Simulation summary

According to PBEsol, a substitutional Rb impurity at the Ba site (Rb_Ba) in Ba2HfTaO6 (Fm-3m, no. 225) (1 in 8) has a substitution energy of 0.95 eV.
At the PBEsol level, Pt8ZrSn7 (Pmm2) (middle pair) shows a density of states within about 0.4 eV of the Fermi level of 0.376 states/eV per atom and an interaction energy of the pair (negative for attraction) of -0.007 eV.
According to PBE0, a neutral Ga-on-Li antisite (site 1 of 2) in Li2InGaSe4 (I-4) (40-atom cell) has a calculated gap between filled and empty levels of 2.036 eV.
At the PBEsol level, ScZr5N6 (C2/m, no. 12) shows a density of states within about 0.4 eV of the Fermi level of 0.282 states/eV per atom, a shear modulus (Hill average) of 167.0 GPa, a Young's modulus (Hill average) of 412.9 GPa, a Poisson's ratio (Hill average) of 0.236, a longitudinal speed of sound in a polycrystal of 8.349 km/s and a transverse speed of sound in a polycrystal of 4.907 km/s.
At the r2SCAN+rVV10 level, Zr3O (P6322, no. 182) shows a density of states within about 0.4 eV of the Fermi level of 0.625 states/eV per atom.
At the DSH level, NiTa2O6 (P42/mnm) shows a calculated widest gap near the Fermi level of 5.003 eV, a calculated gap between filled and empty levels of 5.003 eV and a largest spin moment on one atom of 1.847 μB. In experiments on it, the ordered moment is 1.6 μB (for Ni, 1.5 K, neutron powder diffraction).
At the mBEEF level, Sn3Si13 (R3m) shows a calculated widest gap near the Fermi level of 0.410 eV and a calculated gap between filled and empty levels of 0.410 eV.
According to HSE06, Mg2PdO4 (Cmmm, no. 65) has a formation energy of -1.79 eV/atom.
According to AM05, MgHfPtPd (F-43m, no. 216) has a density of states within about 0.4 eV of the Fermi level of 0.543 states/eV per atom.
At the LDA level, the (100) surface of YbCu2Si2 (I4/mmm) (3.9 Å film) (remark: doubtful: it includes the strain energy of another functional's geometry) shows a surface energy of 1.53 J/m2.
According to HSE06+BSE, MgCdHf2Ti2O10 (Cm, no. 8) has a binding energy of the lowest direct exciton of 0.943 eV, an energy of the lowest bright exciton of 3.934 eV, an onset of strong absorption (10 per μm) of 3.949 eV, a reflectance at 589 nm of 13.64 % and a refractive index at 589 nm of 2.171.
At the N12 level, Tl2Cu2HfS4 (C2/m) (remark: doubtful) shows a hole mass (harmonic mean over directions) of 0.999 m_e.